Within r²SCAN, Si2CSn (Fmm2, orthorhombic) (+3% biaxial strain in the (010) plane) is found to have a cell volume per atom of 19.5 Å³ per atom.
Within PET-MAD-S 1.6 (machine-learned potential), MgP4 (magnesium phosphide) (P2_1/c, monoclinic) (at 5 GPa) is found to have a mean κ_lat (T = 300 K) of 11.59 W/(m·K) and a mean phonon thermal conductivity κ_ph at 300 K, excluding phonon-isotope scattering of 11.71 W/(m·K).
Within MEAM (force field), CoPt3 (Pm-3m) (-1.5% biaxial strain in the (001) plane) is found to have a frequency of the lowest Γ-point optical mode (negative values denote imaginary frequencies) of 121.8 cm⁻¹.
Within r²SCAN, La2InSn3Al4 intermetallic (Amm2, orthorhombic) (on the lattice of La2InGa3Al4) (remark: without LO-TO splitting) is found to have a highest phonon wavenumber at q = 0 (without LO–TO splitting) of 369 cm⁻¹.
Within HSE06, Sc2NbB6 (P6/mmm) is found to have a mean density of states in a window of roughly ±0.2 eV centred on E_F of 0.146 states/eV per atom.
SrCa5O6 (C2/m) (-1% biaxial strain in the (001) plane) was studied in SevenNet-0 (machine-learned potential), where its cell volume per atom equals 14.5 Å³ per atom.
ordered In0.25Ga0.75Te0.5S0.5 (P3m1, trigonal) was studied in LDA, where its frequency of the lowest Γ-point optical mode (negative values denote imaginary frequencies) equals 17.85 cm⁻¹.
Within MACE-MPA-0+D3(BJ) (machine-learned potential), CdSnSiO5 (C2/c, monoclinic) (-1.6% uniaxial strain along [001]) is found to have a strain energy of 1.767 meV/atom and a uniaxial tensile stress (negative in compression) of -2.891 GPa.
TaZnGe2 (tantalum zinc germanide) (P4/mmm, tetragonal) was studied in GGA-PBEsol (remark: without LO-TO splitting), where its highest phonon wavenumber at q = 0 (without LO–TO splitting) equals 223 cm⁻¹.
Pd9AlIn2 intermetallic (Immm, orthorhombic) (+2.4% biaxial strain in the (001) plane, other dimensions held) was studied in r²SCAN (remark: without LO-TO splitting), where its highest phonon wavenumber at q = 0 (without LO–TO splitting) equals 223 cm⁻¹.
Within LDA, Mn2FeGa intermetallic (F-43m, cubic) (remark: doubtful) is found to have a total magnetic moment per atom of 0.27 μB per atom. As measured, Mn2FeGa (tetragonal Heusler (D0_22-type), I4/mmm) has a saturation moment per atom of 0.1775 μB (5 K, magnetometry).
CaIrP (calcium iridium phosphide) (P-6m2, hexagonal) was studied in LDA, where its heat of formation equals -0.94 eV per atom.